According to HLE17, Mg6Si2NF (Fm-3m) has a calculated band gap Eg of 0.0 eV. According to DFT-r2SCAN, MgCo2Pb (P4/mmm) has an electronic DOS in a window of about ±0.2 eV centered on the Fermi energy of 0.522 states/eV per atom, an average electron speed at the Fermi level of 2.454 10⁵ m/s, a G_Hill of 64.30 GPa, a Young's modulus E in the Hill approximation of 165.4 GPa, an elastic stiffness constant C11 of 211.3 GPa and an elastic stiffness constant C12 of 66.16 GPa. At the rev-vdW-DF2 level, NTe (Cmcm) (relaxed from Cmcm) shows an electronic DOS in a window of about ±0.4 eV centered on the Fermi energy of 0.240 states/eV per atom. According to DFT-r2SCAN, ScCuPb (P-62m) (biaxial ε∥ = -1.6%, (10-10) plane) has an electronic DOS in a window of about ±0.2 eV centered on the Fermi energy of 0.170 states/eV per atom, an elastic strain energy of 5.200 meV per atom and an average in-plane stress (σxx + σyy)/2 (tensile > 0) of -2.480 GPa. At the DFT-r2SCAN level, Sc5Sb4S (I4/mmm) shows a V/N of 24 Å³/atom. At the PET-OMat-S (machine-learned potential) level, Au2CdGeS4 (Pmn21) shows an incompressibility of 12 GPa. According to AK13, BaCu2GeS4 (I-42m) has an electron effective mass of 0.36 m0. According to DFT-r2SCAN, Ti2VIr2CoAl2 (I222) has a V/N of 14 Å³/atom. According to DFT-PBEsol, Sr3WO6 (C2/m) (+2% biaxial strain in the (010) plane) has a V/N of 15 Å³/atom. According to DFT-HSE06, In6WO12 (R-3) (+0.8% biaxial strain in the (10-10) plane) has a V/N of 12 Å³/atom. Experiment gives unstrained In6WO12 (R-3) a volume of 12.19 Å³/atom (diffraction). According to r2SCAN+D3(BJ), TiMo2S6 (Cm) (biaxial ε∥ = +2%, (100) plane) has a V/N of 18 Å³/atom. At the DFT-HSE06 level, Ca2AuO2Cl (R-3m) (biaxial ε∥ = +2%, (0001) plane) (remark: doubtful: the k-points may have missed a band edge, or a crossing of bands) shows a harmonic mean of the directional hole effective masses of 1.607 m0. At the PET-OMat-S (machine-learned potential) level, Sc2Cu2Ga (P4/mbm) (uniaxially strained by -1.2% along [110]) shows a V/N of 17 Å³/atom. According to DFT-HSE06, Pb2Cd2SnS5 (I4mm) (biaxial ε∥ = -1%, (110) plane) has a V/N of 24 Å³/atom. According to MACE-MPA-0+D3(BJ) (machine-learned potential), LaLuTa2N4O2 (Fmm2) has a formation energy per atom of -2.1 eV per atom. According to SevenNet-l3i5 (machine-learned potential), NbRu5CoAl5 (I-4m2) has a lowest zone-center optical phonon frequency (negative if imaginary) of 91.78 cm^-1.